Relaxed structures from a DFT study of Ge on Zr's site in PbZrO3 (Pbam)

They can include metastable forms and reference structures, such as a clean host or a free molecule. Learned potentials proposed many of the starting structures, and made any amorphous part.

A periodic cell (1 Ge, 48 O, 16 Pb and 15 Zr atoms, charge -1, net moment 1 μB), relaxed in DD-RSH-CAM with forces of up to 0.12 eV/Å left:
80
Lattice="-5.9157 0 8.2202 5.9157 0 8.2202 0 11.8259 0" pbc="T T T"
O -0.183 8.988 1.863
O 0.147 2.604 1.964
Zr -1.445 7.413 2.077
Ge 1.383 4.855 2.226
O 0.056 6.053 2.299
O -0.053 11.711 2.361
Pb 1.096 1.756 3.826
O 1.603 4.27 4.035
Pb -1.898 4.444 4.045
O -1.327 1.672 4.11
O -1.684 7.702 4.119
O 1.325 10.039 4.12
Pb -1.085 10.435 4.102
Pb 1.857 7.585 4.197
O -2.938 5.898 5.769
O 2.911 5.969 6.035
O -0.049 11.73 5.968
Zr -1.527 1.492 6.143
Zr 1.421 4.506 6.129
O -0.006 5.916 6.066
Zr 1.58 10.469 6.148
O -2.899 11.8 6.097
O 3.026 11.818 6.053
Zr 4.408 1.488 6.154
Zr -1.407 7.343 6.162
Zr -4.334 10.442 6.181
O 0.203 2.834 6.293
O -2.784 3.067 6.339
O 3.129 3.075 6.334
O -3.21 8.691 6.292
O 2.75 8.761 6.314
O -0.169 8.939 6.385
Pb 1.17 1.72 8.148
O -4.127 4.71 8.145
Pb 1.851 7.573 8.115
Pb -1.067 10.26 8.078
O -1.146 1.293 8.22
O 4.71 1.275 8.207
Pb 4.048 4.291 8.218
O 1.71 4.534 8.213
O -1.814 7.18 8.213
O 4.203 7.25 8.22
Pb 4.807 10.206 8.227
O -4.693 10.473 8.215
O 1.233 10.513 8.214
Pb -4.771 1.821 8.315
Pb -1.921 4.334 8.289
Pb -4.126 7.516 8.25
O 3.152 3.058 10.081
O -3.17 8.712 10.136
O 2.782 8.738 10.079
O -0.166 8.934 10.051
Zr 4.329 1.417 10.248
O 0.301 2.757 10.161
O -2.555 3.066 10.186
Zr -1.502 1.349 10.25
Zr 1.389 4.51 10.27
Zr -1.42 7.415 10.27
Zr 1.533 10.342 10.283
Zr -4.37 10.382 10.274
O -3.015 0.04 10.359
O -0.126 5.821 10.371
O 2.937 11.77 10.405
O 3 5.839 10.528
O -3.055 5.914 10.532
O 0.019 11.785 10.611
Pb -1.856 4.282 12.043
Pb 1.133 1.578 12.176
O -1.245 1.774 12.326
O 1.645 4.116 12.3
O -1.684 7.635 12.326
O 1.322 10.022 12.35
Pb 1.856 7.524 12.492
Pb -1.06 10.324 12.513
O 0.003 11.791 14.08
O 0.06 5.973 14.266
Zr 1.415 4.475 14.376
Zr -1.396 7.317 14.375
O -0.24 9.023 14.501
O 0.16 2.876 14.619

A periodic cell (1 Ge, 48 O, 16 Pb and 15 Zr atoms, charge -2), relaxed in DD-RSH-CAM:
80
Lattice="-5.9157 0 8.2202 5.9157 0 8.2202 0 11.8259 0" pbc="T T T"
O -0.188 9.022 1.834
O 0.159 2.418 1.956
Zr -1.446 7.461 2.1
Ge 1.256 4.862 2.225
O -0.093 11.651 2.369
O 0.099 6.28 2.608
Pb 1.098 1.725 3.835
Pb -1.857 4.509 4.036
O -1.352 1.611 4.119
O 1.644 4.22 4.121
Pb 1.821 7.529 4.067
O -1.712 7.847 4.127
O 1.307 10.065 4.132
Pb -1.121 10.48 4.107
O -2.876 5.906 5.58
O -0.044 11.745 6.002
O 3.013 0 6.063
Zr -1.539 1.472 6.147
Zr 4.406 1.478 6.145
Zr 1.411 4.506 6.15
O -0.021 5.922 6.053
O 2.937 5.96 6.056
Zr -1.413 7.379 6.14
Zr 1.577 10.444 6.146
O -2.913 11.783 6.106
Zr -4.352 10.41 6.19
O 0.181 2.844 6.337
O -3.24 8.656 6.309
O 3.119 3.046 6.418
O -2.797 3.054 6.357
O 2.8 8.799 6.394
O -0.155 8.943 6.407
O -3.931 5.019 7.915
Pb 1.168 1.66 8.13
Pb 1.875 7.533 8.094
Pb -1.08 10.264 8.095
O -1.159 1.248 8.225
O 4.719 1.177 8.197
Pb -1.861 4.331 8.246
Pb 4.072 4.285 8.182
O 1.739 4.603 8.227
O -1.823 7.18 8.2
O 4.238 7.212 8.243
Pb -4.158 7.366 8.196
Pb 4.775 10.239 8.23
O -4.715 10.579 8.218
O 1.205 10.555 8.223
Pb -4.792 1.64 8.3
O 3.155 3.042 10.013
O -0.192 8.955 10.039
O 0.321 2.743 10.149
O -2.512 3.084 10.148
O 2.76 8.74 10.053
Zr -1.523 1.353 10.25
Zr 4.317 1.403 10.248
O -3.168 8.719 10.213
Zr 1.403 4.485 10.26
Zr -1.429 7.403 10.269
Zr 1.508 10.324 10.278
Zr -4.391 10.358 10.277
O -3.056 0.065 10.356
O -0.102 5.828 10.355
O 2.916 11.746 10.423
O 3.029 5.851 10.576
O -3.04 5.964 10.633
O 0.015 11.798 10.613
Pb -1.911 4.33 12.001
Pb 1.118 1.509 12.136
O -1.264 1.756 12.327
O 1.673 4.097 12.277
O -1.595 7.661 12.337
O 1.3 10.033 12.348
Pb 1.845 7.487 12.452
Pb -1.075 10.267 12.521
O 0.012 11.811 14.075
O 0.108 6.005 14.249
Zr 1.426 4.443 14.322
Zr -1.393 7.313 14.376
O -0.24 9.047 14.512
O 0.14 2.91 14.689

A periodic cell (1 Ge, 48 O, 16 Pb and 15 Zr atoms, charge +1, net moment 1 μB), relaxed in DD-RSH-CAM with forces of up to 0.13 eV/Å left:
80
Lattice="-5.9157 0 8.2202 5.9157 0 8.2202 0 11.8259 0" pbc="T T T"
O -0.166 8.963 1.906
O 0.391 3.033 2.03
Zr -1.431 7.408 2.041
Ge 1.204 4.658 2.096
O 0.067 0.09 2.186
O -0.129 5.81 2.182
Pb -1.828 4.434 3.812
Pb 1.135 1.821 3.938
O 1.548 4.256 3.987
O -1.259 1.733 4.116
O -1.71 7.622 4.112
O 1.326 10.09 4.106
Pb 1.783 7.552 4.322
Pb -1.038 10.223 4.288
O -3.053 5.939 5.949
O 2.862 5.949 6.026
O 3.06 0.005 6.093
Zr 1.4 4.511 6.118
O -0.014 5.911 6.062
Zr 1.638 10.483 6.148
O -0.057 11.676 6.068
O -2.856 0.017 6.167
Zr -1.486 1.566 6.19
O 0.259 2.769 6.244
Zr -1.469 7.283 6.165
O 2.722 8.717 6.203
O -0.22 8.94 6.212
Zr -4.283 10.466 6.172
O 3.136 3.079 6.267
O -3.095 8.777 6.402
O -2.745 3.135 6.58
Pb -1.081 10.434 7.936
O -1.055 1.227 8.215
Pb 1.256 1.772 8.157
Pb 4.071 4.211 8.189
O 1.652 4.386 8.218
O -1.815 6.947 8.243
O 4.154 7.359 8.212
Pb -4.169 7.698 8.211
Pb 1.804 7.665 8.164
Pb 4.865 10.155 8.158
O -4.663 10.346 8.218
O 1.311 10.306 8.2
O 4.71 1.597 8.256
Pb -4.711 1.879 8.31
O -4.381 4.492 8.391
Pb -2.146 4.554 8.48
O -2.505 3.07 10.073
O -3.115 8.73 10.065
O 0.362 2.691 10.206
O 3.25 3.134 10.218
O 2.778 8.696 10.189
O -0.072 8.815 10.179
O -2.928 0.011 10.339
O 2.941 0.004 10.317
Zr -1.416 1.321 10.251
Zr 4.341 1.357 10.285
Zr 1.332 4.509 10.26
O -0.256 5.713 10.336
Zr -1.441 7.474 10.284
Zr -4.347 10.441 10.284
Zr 1.549 10.354 10.282
O -3.186 5.653 10.365
O 2.873 5.899 10.528
O 0.015 11.686 10.567
Pb -1.933 4.428 12.056
O -1.221 1.709 12.317
Pb 1.162 1.708 12.265
O 1.593 4.127 12.342
O -1.759 7.461 12.304
Pb 1.849 7.541 12.286
O 1.397 10.049 12.366
Pb -1.011 10.384 12.51
O -0.014 11.739 14.186
O -0.057 5.851 14.337
Zr -1.476 1.525 14.364
Zr 1.407 4.513 14.36
Zr -1.412 7.293 14.369
O 0.265 2.79 14.506
O -0.21 8.955 14.488

A periodic cell (48 O, 16 Pb and 16 Zr atoms), relaxed in HSE06:
80
Lattice="-5.9157 0 8.2202 5.9157 0 8.2202 0 11.8259 0" pbc="T T T"
O -0.17 8.97 1.816
O 0.21 2.809 1.858
Zr 1.413 4.464 2.056
Zr -1.422 7.371 2.061
O -0.038 5.878 2.2
O -0.015 11.815 2.391
Pb -1.848 4.388 3.995
Pb 1.113 1.505 4.085
O -1.316 1.81 4.113
O 1.635 4.092 4.113
Pb 1.848 7.412 4.105
O -1.649 7.718 4.111
O 1.319 10.017 4.116
Pb -1.113 10.309 4.209
O 0.009 0.004 5.82
O -2.958 5.913 5.847
O 2.96 5.905 5.813
O -2.922 11.798 6.036
O 2.977 11.821 6.025
O 0.023 5.927 6.053
Zr -1.542 1.466 6.163
Zr 4.381 1.469 6.165
Zr 1.415 4.459 6.16
Zr -1.408 7.341 6.166
Zr -4.37 10.389 6.167
Zr 1.562 10.385 6.165
O -3.181 8.714 6.344
O -0.223 9.027 6.344
O 0.186 2.828 6.386
O -2.789 3.064 6.411
O 3.144 3.082 6.37
O 2.761 8.735 6.397
O -1.176 1.195 8.225
O 4.723 1.218 8.224
Pb -4.747 1.594 8.226
Pb 1.17 1.593 8.218
Pb -1.803 4.346 8.209
Pb 4.118 4.336 8.229
O -4.155 4.71 8.223
O 1.767 4.668 8.225
O -1.774 7.135 8.219
O 4.146 7.097 8.218
Pb -4.13 7.497 8.217
Pb 1.802 7.505 8.23
Pb 4.757 10.226 8.231
Pb -1.164 10.258 8.22
O -4.717 10.621 8.218
O 1.18 10.62 8.216
O 2.789 8.759 10.03
O -0.174 8.98 10.044
O 0.222 2.795 10.085
O -2.747 3.098 10.06
O 3.193 3.119 10.121
O -3.143 8.743 10.071
Zr -1.551 1.449 10.277
Zr 4.373 1.43 10.278
Zr 1.396 4.485 10.277
Zr -1.421 7.382 10.28
Zr -4.381 10.368 10.285
Zr 1.54 10.366 10.284
O -2.976 0.012 10.411
O 2.917 0.034 10.4
O -0.045 5.887 10.397
O -2.981 5.925 10.634
O 2.941 5.917 10.601
O -0.019 11.803 10.635
Pb 1.111 1.525 12.278
O -1.316 1.813 12.329
O 1.633 4.1 12.33
Pb -1.844 4.424 12.318
O -1.644 7.723 12.332
O 1.322 9.998 12.331
Pb -1.122 10.363 12.349
Pb 1.845 7.436 12.413
O 0.001 11.817 14.029
O 0.011 5.918 14.249
Zr 1.423 4.46 14.376
Zr -1.413 7.358 14.382
O 0.191 2.829 14.602
O -0.194 8.996 14.609

A periodic cell (48 O, 16 Pb and 16 Zr atoms), relaxed in DD-RSH-CAM with forces of up to 0.10 eV/Å left:
80
Lattice="-5.9157 0 8.2202 5.9157 0 8.2202 0 11.8259 0" pbc="T T T"
Zr 1.415 4.545 2.047
O 0.222 2.812 2.102
O -0.018 5.921 2.126
Zr -1.445 7.329 2.061
O -0.23 9.035 2.097
O 0.008 0.002 2.359
Pb 1.127 1.626 3.882
Pb -1.845 4.238 3.875
Pb -1.115 10.277 3.879
Pb 1.834 7.658 3.972
O -1.273 1.691 4.143
O 1.681 4.305 4.137
O -1.705 7.489 4.144
O 1.29 10.127 4.137
Zr 1.407 4.477 6.138
Zr -1.402 7.351 6.144
Zr 1.563 10.443 6.146
O 2.962 0.015 6.16
Zr -1.528 1.445 6.157
Zr 4.386 1.422 6.162
O 2.743 8.726 6.24
Zr -4.382 10.461 6.175
O -2.917 11.812 6.238
O -0.049 11.753 6.225
O 0.178 2.847 6.31
O -2.781 3.079 6.298
O 3.141 3.083 6.298
O -0.002 5.909 6.262
O -3.155 8.742 6.266
O -0.163 8.949 6.3
O -2.967 5.909 6.431
O 2.95 5.91 6.452
Pb -1.13 10.248 7.919
Pb -1.85 4.36 7.998
Pb 4.074 4.353 7.972
Pb -4.06 7.518 7.995
Pb 1.81 7.536 7.979
Pb -4.772 1.799 8.12
Pb 1.158 1.802 8.129
Pb 4.791 10.051 8.143
O 1.273 10.275 8.244
O -1.229 1.516 8.263
O 4.679 1.506 8.255
O 1.639 4.24 8.26
O -4.258 4.275 8.26
O -1.69 7.521 8.26
O 4.227 7.607 8.258
O -4.667 10.303 8.257
Zr 4.36 1.429 10.248
Zr 1.543 10.391 10.242
Zr -1.541 1.443 10.259
O 0.214 2.814 10.335
Zr 1.404 4.533 10.27
O -0.031 5.907 10.344
O 2.983 5.873 10.336
Zr -1.417 7.365 10.261
Zr -4.343 10.407 10.257
O -2.953 0.013 10.392
O 3.141 3.046 10.373
O -2.77 3.067 10.364
O -2.947 5.894 10.393
O -3.147 8.761 10.382
O 2.762 8.76 10.388
O -0.169 8.985 10.408
O 2.983 11.798 10.39
O 0.011 11.821 10.605
Pb 1.1 1.598 12.147
Pb -1.827 4.263 12.099
Pb 1.802 7.721 12.219
Pb -1.083 10.271 12.154
O -1.277 1.732 12.363
O 1.691 4.32 12.358
O -1.718 7.486 12.374
O 1.327 10.124 12.378
O 0.018 0.02 14.308
Zr 1.399 4.491 14.355
Zr -1.404 7.358 14.364
O 0.165 2.88 14.543
O -0.014 5.91 14.486
O -0.168 8.965 14.521
